First-principles data

| Formula | Space group | Case | Theory | Remark | Result | measured |
|---|---|---|---|---|---|---|
| AlGaMgO4 | R3m | +1.2% biaxial strain in the (11-20) plane | GGA-PBEsol | - | volume 10.5 Å³ per atom | - |
| SSe3W2 | P-3m1 | - | PBE+D3(BJ) | - | lattice constant a 3.248 Å; lattice constant c 25.27 Å; density 9.162 g/cm³; mean distance to the nearest neighbour 2.494 Å | - |
| MoSe4Ti | Pmma | - | PBE+D3(BJ) | - | longest distance from Ti to its first shell of neighbours 2.586 Å | - |
| cubic BaTiO3 | Pm-3m | - | HSE | - | calculated band gap 3.05 eV | band gap = 3.41 eV (thermal gap from high-temperature equilibrium conductivity (above 600 C), conductivity minimum vs PO2) |
| CGeSi6 | Pm | uniaxial [010] strain of +1.6% | GGA-PBEsol | - | volume 17.7 Å³ per atom | - |
| HfS4Zr | P-4m2 | - | GLLB-SC | - | calculated smallest direct gap 1.888 eV | - |
| GeSi3 | R3m | - | GFN1-xTB (tight binding) | - | lowest optical phonon at the zone centre (negative if imaginary) 79.60 cm⁻¹ | - |
| LiIrIn2 | Fm-3m | - | GGA-PBE | - | volume 17.4 Å³ per atom | volume = 16.88 Å³/atom (diffraction) |
| CoFe2Pd3 | Amm2 | - | GGA-PBE | - | volume 13.8 Å³ per atom | - |
| calcite-type BO3Sc | - | fixed InBO3 cell | r²SCAN | - | lowest optical phonon at the zone centre (negative if imaginary) 201.7 cm⁻¹ | - |
| Sb6Se2Te7 | C2/m | - | PET-OMat-S+D3(BJ) (machine-learned potential) | - | volume 30.6 Å³ per atom | - |
| BaCl2F2Sr | Imma | uniaxial [001] strain of +1.5% | GGA-PBE | - | hole mass (harmonic mean over directions) 1.554 m_e; energy relative to the unstrained cell 0.419 meV/atom; uniaxial stress, positive in tension 0.492 GPa | - |
| TmAu | Pm-3m | on the lattice of TmHg | PW91 | - | magnetic moment 0.65 μB per atom | - |
| Cd5Te6Zn | P3m1 | (11-20) biaxial strain, ε = +2.25% | PET-OMAD-S (machine-learned potential) | - | volume 34.0 Å³ per atom | - |
| AlCoLa2O6 | P4/mmm | - | CHGNet 0.3.0 (machine-learned potential) | without LO-TO splitting | highest zone-center phonon 582 cm⁻¹ | - |
| MoS4Zr | - | two-dimensional structure | GGA-PBE | - | formation energy -1.04 eV per atom | - |
| Co2NiSi6 | P-3m1 | (0001) biaxial strain, ε = -1.5% | PET-OMat-S (machine-learned potential) | - | volume 12.7 Å³ per atom | - |
| MnPdNi6 | P4/mmm | - | GGA-PBE | - | formation energy -0.03 eV per atom | - |
| In2N2Sr3Zr3 | P-4m2 | (001) biaxial strain, ε = +1.2% | GGA-PBEsol | - | calculated band gap 0.00 eV | - |
| CsLaNb2O7 | P4/mmm | uniaxial [001] strain of +2.25% | MACE-MPA-0 (machine-learned potential) | - | volume 16.5 Å³ per atom | unstrained CsLaNb2O7 (P4/mmm): volume = 15.49 Å³/atom (296 K, diffraction) |
| alpha-Sr2CrO4 | I4/mmm | - | GGA-PBE | - | volume 13.2 Å³ per atom | Sr2CrO4 (Pna21): volume = 14.80 Å³/atom (diffraction) |
| h-MgO | P63/mmc | at 12 GPa | rigid-ion Morse (force field) | - | lowest optical phonon at the zone centre (negative if imaginary) 263.2 cm⁻¹ | - |
| tetragonal SrHfO3 | I4/mcm | - | RPBE | - | volume 14.4 Å³ per atom | - |
| Al5AuCu4 | Cm | - | GGA-PBEsol | - | volume 14.4 Å³ per atom | - |
| ScAlTe2H2 | Pmm2 | at 4 GPa | vdW-DF-cx | - | density of states within about 0.2 eV of the Fermi level 0.194 states/eV per atom | - |
| In2SeS | - | sheet | PBE0@PBE | - | calculated band gap 3.19 eV | - |
| AgIn3Sn | Cm | - | GGA-PBE | - | density of states within about 0.2 eV of the Fermi level 0.445 states/eV per atom | - |
| AgF4Sc | P4/mmm | pressurized to 8 GPa | GGA-PBEsol | - | volume 15.1 Å³ per atom | - |
| CdO8V4Zn | F-43m | - | SevenNet-l3i5 (machine-learned potential) | without LO-TO splitting | highest zone-center phonon 630 cm⁻¹ | - |
| O3PbTi | Pm-3m | fixed PbHfO3 cell | GGA-PBE | - | shear modulus (Hill average) 55.62 GPa; Young's modulus (Hill average) 137.8 GPa; elastic constant C11 133.7 GPa; elastic constant C12 65.29 GPa; elastic constant C44 77.06 GPa | unstrained O3PbTi (P4mm): Young's modulus = 81 GPa (298 K); unstrained O3PbTi (cubic paraelectric, Pm-3m): C11 = 234 GPa (783 K), C44 = 62 GPa (783 K) |
| CdF4Sn | R-3m | - | GGA-PBEsol | - | bulk modulus 95 GPa | - |
| NSr2 | R-3m | uniaxial [0001] strain of +1.6% | GGA-PBEsol | - | volume 29.0 Å³ per atom | - |